| Compound | Symmetry | experiment | Theory | Static dielectric constant κ |
|---|---|---|---|---|
| Ca2GaAlO5 | Ima2 | - | DFT-r2SCAN | 13.6 |
| Ti3Po2O10 | Pbcn | - | DFT-HSE06 | 120.6 |
| beta-TaON | - | - | r²SCANh | 24.0 |
| zinc-blende InAs | F-43m | static permittivity 15.1 (zincblende, 300 K) | HSEsol | 14.7 |
| TiO(SeO3) | P2_12_12_1 | - | r²SCAN+rVV10 | 26.9 |
| LiBiS2 | Pnma | - | DFT-r2SCAN | 18.5 |
| calcite-type FeBO3 | - | - | r²SCAN+U, with HSE06's ε∞ | 13.9 |
| Li2LuScCO2 | P2_1/m | - | DFT-r2SCAN | 43.8 |
| Li2CN2 | R-3 | - | DFT-r2SCAN | 3.9 |
| Sc10TaNb9O40 | C2 | - | DFT-r2SCAN | 90.8 |
| Sb2OSeS | P-1 | - | HSE06+D3 | 37.1 |
| NpWO6 | R-3 | - | r²SCAN+U, with HSE06's ε∞ | 129.2 |
| ordered Hf0.5Zr0.5O2 | P2/c | Hf0.5Zr0.5O2 (orthorhombic Pca2_1 (ferroelectric), Pca21): static permittivity 32 (film, 10 nm, 300 K, capacitance-electric field measurement) | DFT-r2SCAN | 23.9 |
| NiNbSbO6 | P-42_1m | - | r²SCAN+U, with HSE06's ε∞ | 72.1 |
| BaBiScHfS6 | Pc | - | HSEsol | 31.4 |
| BaTaNbO6 | R3 | - | r²SCANh | 11.9 |